First-principles data

VSbS3 (space group P3m1) | rev-vdW-DF2 | volume 23.0 Å³/atom
Al₂InGa₃As₆ (space group P31m), +1.6% biaxial strain parallel to (0001) | r²SCAN | volume 24.3 Å³/atom
WP2 (space group C2/m), +3% uniaxial strain along [001] | PBE | volume 15.0 Å³/atom; vs observed: unstrained WP2 (C2/m): volume 14.60 Å³/atom (diffraction)
ordered Ba₀.₅Sr₀.₅TiO₃ (space group P4/mmm), +1.2% biaxial strain parallel to (110) | PBEsol | volume 12.4 Å³/atom
MgSnAs2 (space group R3m), +1.5% uniaxial strain along [0001] | MACE-MPA-0 (machine-learned potential) | volume 28.9 Å³/atom
TiNi₆Ge₃Si₃ (space group P6̄m2) | PET-OMat-S (machine-learned potential) | volume 12.7 Å³/atom
PbHgSeTe (space group R3m) | PET-OMat-S (machine-learned potential) | volume 39.3 Å³/atom
FeIr₂Ni (space group P4/mmm) | PBE (remark: not the ground state) | volume 13.0 Å³/atom
Dy₂CoSi₂ (space group C2/m) | PBE | volume 18.8 Å³/atom; vs observed: volume 18.75 Å³/atom (diffraction)
Nb₂ZrO₆ (space group Immm), -0.75% biaxial strain parallel to (001) | PBE | volume 10.5 Å³/atom
Cd₅Hg₂SeTe₆ (space group Imm2), +2% biaxial strain parallel to (001) | PBE | volume 35.8 Å³/atom
Pb2ZrTiO6 (space group P4/mmm) | SevenNet-0 (machine-learned potential) | volume 13.8 Å³/atom
Y₂O₃ (space group R3m) | PET-OMat-S+D3(BJ) (machine-learned potential) | volume 15.1 Å³/atom; vs observed: Y2O3 (Ia-3): volume 15.07 Å³/atom (298 K, diffraction)
LuScSi₂O₇ (space group C2), -3% biaxial strain parallel to (001) | MACE-MPA-0 (machine-learned potential) | volume 11.9 Å³/atom
AlB₃Sb₄ (space group C2/m) | PBE+D3(BJ) | volume 19.9 Å³/atom
TaW5Mo2 (space group Pm), +1% biaxial strain in the (010) plane | PBEsol | volume 16.0 Å³/atom
beta-Si₃N₄ (space group P6₃/m), -1.5% strain applied along the [0001] axis | PBEsol | volume 10.4 Å³/atom; vs observed: unstrained Si3N4 (P63/m): volume 10.39 Å³/atom (200 K, diffraction)
SnSiGe2 (space group Cm) | GFN1-xTB (tight binding) | volume 25.4 Å³/atom
ordered Cs₀.₅K₀.₅SnCl₃ (space group P4/mmm) | PET-OMat-S (machine-learned potential) | volume 35.3 Å³/atom
CrAlF5 (space group Immm) | MACE-MPA-0 (machine-learned potential) | volume 12.4 Å³/atom
Ba₃ZrTi₂O₉ (space group Pmm2), -1.6% strain applied along the [010] axis | PET-OMat-S (machine-learned potential) | volume 14.0 Å³/atom
NbC (space group P6₃/mmc) | PBEsol | volume 12.9 Å³/atom; vs observed: NbC (Fm-3m): volume 11.16 Å³/atom (diffraction)
MgZnO2 (space group P4/mmm), -1.6% uniaxial strain along [110] | PET-OMAD-S+D3(BJ) (machine-learned potential) | volume 9.3 Å³/atom
ordered Ta₀.₅Nb₀.₅W₂.₅Mo₀.₅ (space group R3m), -0.8% biaxial strain parallel to (0001) | r²SCAN | volume 16.2 Å³/atom
NiCu₄Zn₅ (space group P4/mmm) | PET-OMat-S (machine-learned potential) | volume 12.8 Å³/atom
Au₂CuSn₃ (space group P3̄m1), +0.75% strain applied along the [0001] axis | PET-OMat-S (machine-learned potential) | volume 22.4 Å³/atom
Mg₂PdZn (space group P4/mmm), -0.5% strain applied along the [001] axis | revPBE | volume 17.4 Å³/atom
corundum V₂O₃, -1% biaxial strain parallel to (101̄0) | PBEsol | volume 9.3 Å³/atom; vs observed: unstrained V2O3 (R-3c): volume 9.88 Å³/atom (diffraction)
HfZr2TiO8 (space group I-42m) | PET-MAD-S 1.6 (machine-learned potential) | volume 11.0 Å³/atom
PbMgSeTe (space group P3m1), at 3 GPa | CHGNet 0.3.0 (machine-learned potential) | volume 31.4 Å³/atom
antiperovskite Ti₃AlN, -3% strain applied along the [110] axis | MACE-MPA-0+D3(BJ) (machine-learned potential) | volume 13.4 Å³/atom
PtFeCo3Ni3 (space group P4mm) | AM05 | volume 11.1 Å³/atom